Calculated properties

r2SCAN+rVV10 with HSE06 band edges predicts that an Al_Ti center in alpha-titanium nitride bromide [No. 59] (in equilibrium with the host's decomposition products) has a formation energy with the Fermi level at midgap of 1.58 eV.
r2SCAN with HSE06 band edges predicts that a Ru_Ti center in ordered PbZr0.5Ti0.5O3 [No. 160] has a zero-phonon line (ZPL) for electron capture at q = +1 of 2.03 eV, a lattice reorganization energy λ (e⁻ capture, initial q = +1) of 0.67 eV, an average phonon energy for electron capture in charge state +1 of 72 meV, a lower-bound Huang-Rhys factor for capture of an electron by the defect with charge +1 of 9.3, a classical barrier for nonradiative electron capture in the +1 charge state of 0.70 eV and a peak photon energy emitted if electron capture by the +1 charge state is radiative of 1.37 eV.
r²SCAN predicts that the (001) face of MgZnPtO4 (magnesium zinc platinum oxide) [No. 74] (outermost layer Pt2O4, subsurface Zn, from the bulk band edges) has a CBM depth below vacuum of 4.59 eV.
HSE gives a chemically disordered alloy of InP1−xSbx (x = 0.756) [No. 216] a theoretical Eg (with SOC) of 0.24 eV and a theoretical band gap bowing parameter of 1.05 eV.
r²SCAN predicts that the (110) brownmillerite-type Ca2MnAlO5 surface (outermost layer a half-occupied layer of Mn, subsurface CaO) has a local magnetic moment of the topmost Mn atoms of 3.53 μB.
HSE gives the (10-10) surface of BaCN2 [R-3c] (ending in N over Ba, from the bulk band edges) a CBM depth below vacuum of 1.46 eV.
r2SCAN+rVV10 with HSE06 band edges predicts that a Sb_Sn center in Al4SnSe7 (aluminum tin selenide) [No. 7] (remark: further charges may be stable) has a (−/+) charge transition level above the VBM of 1.91 eV, a (−/+) charge transition level below the CBM of 1.30 eV, a (3−/−) charge transition level above the VBM of 2.72 eV and a (3−/−) charge transition level below the CBM of 0.49 eV.
r2SCAN with HSE06 band edges gives a Vac_La center in monoclinic lanthanum orthotantalate (remark: further charges may be stable) a number of unpaired electrons (q = +3) of 0.00, a number of unpaired electrons (q = +2) of 1 and a number of unpaired electrons (q = -3) of 0.00.
HSE predicts that the (010) surface of Cu3PSe3S [Cm] (ending in half a plane of CuSe over CuSe, from the bulk band edges) has a CBM depth below vacuum of 4.53 eV.
HSE gives S on O's site next to Si on Hf's site in monoclinic HfO2 [P21/c] (remark: S_O–Si_Hf(+4) has rearranged away from the named sites; a level of S_O–Si_Hf may be missing) a defect magnetic moment μ in the q = +4 state of 0 μB.
r2SCAN+rVV10 with HSE06 band edges gives a Ni_Cu center in emplectite (BiCuS2) a number of unpaired electrons (q = +1) of 2, a number of unpaired electrons (q = 0) of 1 and a number of unpaired electrons (q = -1) of 0.00.
r2SCAN+rVV10 predicts that the (101) surface of Ba2SrSnO [Imma] (ending in half a plane of Sr over Ba2O2) has a work function of 2.35 eV.
r²SCAN gives the (10-11) shandite-type Rh3Sn2S2 surface (outermost layer a half-occupied layer of RhSn, subsurface S) a work function of 4.74 eV.
r²SCAN predicts that the (111) L21 Co2VAl surface (outermost layer a half-occupied layer of Al, subsurface Co) has an outward relaxation of surface Al atoms relative to the slab center of -0.10 angstrom.
r2SCAN+U gives SrVO3 (strontium vanadium oxide) [No. 11] a V/N of 15.2 A^3/atom. Experiment gives SrVO3 (Pm-3m) a volume of 11.33 Å³/atom (diffraction).
r2SCAN with HSE06 band edges predicts that N on O's site in La3InO6 [Cmc21] (site 4a at 0 0.47 0.73) (remark: further charges may be stable) has a number of unpaired electrons (q = +3) of 2, a number of unpaired electrons (q = +2) of 1, a number of unpaired electrons (q = +1) of 0.00, a number of unpaired electrons (q = 0) of 1 and a number of unpaired electrons (q = -1) of 0.00.
HSE predicts that interstitial O in MoO3-II [P21/m] has a (0/+) charge transition level above the VBM of 1.83 eV, a (0/+) charge transition level below the CBM of 1.71 eV, a (2−/0) charge transition level above the VBM of 3.14 eV and a (2−/0) charge transition level below the CBM of 0.41 eV.
r²SCAN predicts that the (111) L12 ZrRh3 surface (outermost layer ZrRh3, subsurface ZrRh3) has an outward relaxation of surface Zr atoms relative to the slab center of -0.11 angstrom and an outward relaxation of surface Rh atoms relative to the slab center of -0.06 angstrom.
r2SCAN with HSE06 band edges predicts that As vacancy in Zn2Ge2AsP3 [C2] (remark: further charges may be stable) has a number of unpaired electrons (q = 0) of 1 and a number of unpaired electrons (q = -1) of 0.00.
r²SCAN gives the (110) surface of Nb3Rh [Pm-3n] (ending in Nb over Rh) a work function of 3.69 eV.
r²SCAN predicts that the (001) face of La5MgRe3O16 (lanthanum magnesium rhenium oxide) [No. 2] (outermost layer a half-occupied layer of La, subsurface O) has an outward relaxation of surface La atoms relative to the slab center of -0.62 angstrom.
r2SCAN with HSE06 band edges gives Al on Mg's site in Mg6Se5S [C2/m] (site 4i at 0.26 0 0.75) a number of unpaired electrons (q = +1) of 0.00, a number of unpaired electrons (q = 0) of 1 and a number of unpaired electrons (q = -1) of 0.00.
HSE gives a N_O center in tritin tetraoxide (Sn3O4) [No. 14] (atomic position 4e: 0.1, 0.2, 0.72) (remark: further charges may be stable) a full width at half maximum of the emission band at room temperature for electron capture at charge 0 of 0.55 eV.
PBE0 gives In_Sn-Zn_Sn in rutile tin(IV) oxide (remark: the host may rearrange around In_Sn–Zn_Sn(-1)) an E_bind for (In_Sn-Zn_Sn)′ formed from In_Sn′ + Zn_Sn× (isolated defects minus complex) of 0.52 eV.